With GGA-PBE, we obtain for CoNiAl₂(110) (P4/mmm, tetragonal) (thickness t = 4.0 Å) a calculated energy gap of 0.00 eV.
With r2SCAN+rVV10, we obtain for a 2D sheet of Janus SnSSe (layer count 1) a calculated energy gap of 1.19 eV. When SnSSe (alloy, P-3m1) is measured, the band gap is 1.59 eV (nanostructure, diffuse reflectance).
With GGA-PBE, we obtain for hexagonal-diamond Ge(112̄0) (slab thickness 6.0 Å, H-passivated) a calculated energy gap of 2.16 eV.
Calculations on SnTe₂(001) (Pa3̄, cubic) (thickness t = 11.2 Å) with GGA-PBEsol yield a calculated energy gap of 0.00 eV.
Calculations on the (11-20) surface of SiC (P-6m2) (7.7 Å film) with HSE03 yield a calculated energy gap of 1.31 eV. In the lab, bulk SiC (phase not stated) shows a band gap of 2.86 eV (indirect).
Calculations on YTaBr₈ (P2, monoclinic) with r²SCAN yield a calculated energy gap of 1.63 eV.
With MS2, we obtain for HfTiGe₂ (Amm2, orthorhombic) a calculated energy gap of 0.00 eV.
With HSE, we obtain for SrNiO₂(001) (Cmcm, orthorhombic) (thickness t = 7.4 Å) a calculated energy gap of 2.60 eV.
With LDA (VWN), we obtain for a 2D sheet of CdCl2-type NiI₂ (layer count 1) (remark: not the ground state) a calculated energy gap of 0.00 eV. In experiments on NiI2 (R-3m), the band gap is 1.76 eV (film, 2 layers, 2 K, scanning tunnelling spectroscopy).
Calculations on In₄AsSb₃ (P4̄3m, cubic) with HSE yield a calculated energy gap of 0.23 eV.
Calculations on a 2D sheet of 1T-SnSe₂ (P3̄m1, trigonal) (layer count 1) with HSE06@PBE yield a calculated energy gap of 1.38 eV. In experiments on bulk SnSe2 (P-3m1), the band gap is 1.03 eV.
With PBE+D3(BJ)+SOC, we obtain for a 2D sheet of GaSBr (Pmmn, orthorhombic) (thickness of 2 layers) a calculated energy gap of 1.46 eV.